At the r2SCAN meta-GGA level, Ni2Pd4Ge2Si (space group Pm, no. 6) shows a near-Fermi-level density of states (DOS, window half-width ≈ 0.2 eV) of 0.238 states/eV per atom. At the DFT-LDA level, Co (space group Fm-3m) shows a near-Fermi-level density of states (DOS, window half-width ≈ 0.2 eV) of 1.182 states/eV per atom, an average electron speed at the Fermi level of 3.644 10⁵ m/s, an electron spin polarization in an energy window around E_F of -64.18 % and a largest atomic spin magnetic moment of 1.581 μB. As measured, Co (cubic close-packed (fcc), nanocrystalline, Fm-3m) has an ordered moment of 1.8 μB (film, 21.6 nm, for Co, 300 K, SQUID magnetometry). At the rSCAN level, Sb (space group Im-3m) shows a near-Fermi-level density of states (DOS, window half-width ≈ 0.2 eV) of 0.595 states/eV per atom, an average electron speed at the Fermi level of 14.85 10⁵ m/s and a structural energy difference relative to the R-3m form of 360.5 meV/atom. At the DFT (PBEsol) level, W2MoN3 (space group P-6m2) (-1% biaxial strain in the (0001) plane) shows a near-Fermi-level density of states (DOS, window half-width ≈ 0.2 eV) of 0.512 states/eV per atom, an elastic strain energy of 4.579 meV/atom and a mean in-plane stress σ_∥ (positive = tensile) of -7.556 GPa.